Calculated properties

Compound; Space group; System; Theory; Remark; Result; measured
Nb2VC2; -; (001) slab, about 11 Å thick (on the ordered crystal's own axes), with W for the outermost V; HSE06; -; calculated Eg 0.00 eV; -
(001) Zr2TiRh3 surface; Immm; 7.3 Å film; r2SCAN; -; "mean distance to the closest neighbouring atom 2.638 angstrom; distance between the top and bottom atomic planes of the slab 4.863 angstrom; min. internuclear distance 2.565 angstrom"; -
V3Mo3Al; P-1; (100) surface, 10.2 Å film; HSE12; -; calculated Eg 0.00 eV; -
Mn3Ge; Pm-3n; -; HSE06; doubtful; incompressibility 68 GPa; Mn3Ge (hexagonal, P63/mmc): bulk modulus = 66 GPa (resonant ultrasound spectroscopy)
(10-11) Pd2NiSn4 surface; R-3m; 3.6 Å film; HSE06; -; calculated Eg 0.00 eV; -
MgAuCu2; P4/mmm; neutral interstitial N (N_i), 32-atom cell, from the pure elements; r²SCAN+SOC; -; energy of formation 0.62 eV; -
PdCu4; C2/m; -; r2SCAN; -; D(E) averaged from about 0.2 eV below to about 0.2 eV above EF 0.303 states/eV per atom; -
Bi2Sb4S2Te7; P3m1; Te-site Cl (Cl_Te) (site 5 of 7), 1 in 21; rVV10; doubtful: the cells may differ in a second way, such as a distortion that only some of them made, so their differences needn't come from the stated change; substitutional energy -0.93 eV; -
Sc5O2; P-1; Sc-site vanadium (site 3 of 3), 1 in 20; PET-OMAD-S (machine-learned potential); -; substitutional energy 1.37 eV; -
KNa2VSe4; I-42m; -; PBEsol; doubtful: the cell is unstable against strain in DFT; "C11 41.05 GPa; C12 15.89 GPa; C13 12.20 GPa; C33 23.32 GPa; C44 3.76 GPa"; -
Zr7TaC4N4; Pm; Bi substituting for Zr (site 3 of 7), 1 in 21; optB88-vdW; -; D(E) averaged from about 0.4 eV below to about 0.4 eV above EF 0.310 states/eV per atom; -
Yb2MnS4; Fd-3m; neutral Yb antisite on the Mn site (Yb_Mn), 28-atom cell; PBEsol; -; "mean radial displacement of the defect's first coordination shell (positive outward) 0.229 angstrom; maximum atomic displacement in the host lattice 0.233 angstrom"; -
HfZrTaS6; -; S-site Br (Br_S) (next to 1 Hf and 2 Zr) in a sheet, 1 in 18; BEEF-vdW; doubtful: the cells may differ in a second way, such as a distortion that only some of them made, so their differences needn't come from the stated change; D(E) averaged from about 0.4 eV below to about 0.4 eV above EF 0.381 states/eV per atom; -
(100) U3O8 surface; Cmmm; 3.5 Å film; r2SCAN; doubtful: the cell isn't fully relaxed; magnetic moment 0.18 Bohr magnetons per atom; -
cubic GaN; -; Ga-site Sb (Sb_Ga), 1 in 16; PBEsol; -; substitutional energy 4.43 eV; -
Fe2Co3Ni2; R3m; -; r2SCAN; -; "D(E) averaged from about 0.4 eV below to about 0.4 eV above EF 0.857 states/eV per atom; spin polarisation of the electronic states near the Fermi level -69.05 %; maximum local spin moment 2.891 μB"; -
CdAt2; R-3m; freestanding sheet, 4 layers; HSE06+D3; -; electron affinity (EA) 3.99 eV; -
HfV2Ga4; I4/mmm; (101) surface, 4.0 Å film; HSEsol; -; workfunction 4.70 eV; -
V2Mn3CoSi2; R3m; -; PBEsol; -; calculated Eg 0.00 eV; -
GeO2; C2/m; (001) surface, 10.6 Å film; rigid-ion Morse (force field); -; surface energy γ 1.44 J/m2; -
Hf4FeZn; P4/mmm; -; PBEsol; -; "C33 169.6 GPa; C44 68.54 GPa; VRH Poisson's ratio 0.304; longitudinal acoustic velocity (polycrystalline average) 4.060 km s⁻¹; aggregate shear-wave velocity VS 2.154 km s⁻¹; elastic-constant Debye temperature TD 273.7 K"; -
(001) RhPt2Bi4 surface; C2/m; 18.2 Å film; MS1; -; D(E) averaged from about 0.2 eV below to about 0.2 eV above EF 0.517 states/eV per atom; -
Ga5Al2As6Sb; Cm; neutral Sb antisite on the As site (Sb_As) (site 6 of 6), 42-atom cell, from the pure elements; MACE-MPA-0 (machine-learned potential); -; energy of formation 0.52 eV; -
(11-20) Ti3InS6 surface; R-3; 11.6 Å film; r²SCAN+D3(BJ)-ATM; -; D(E) averaged from about 0.2 eV below to about 0.2 eV above EF 0.383 states/eV per atom; -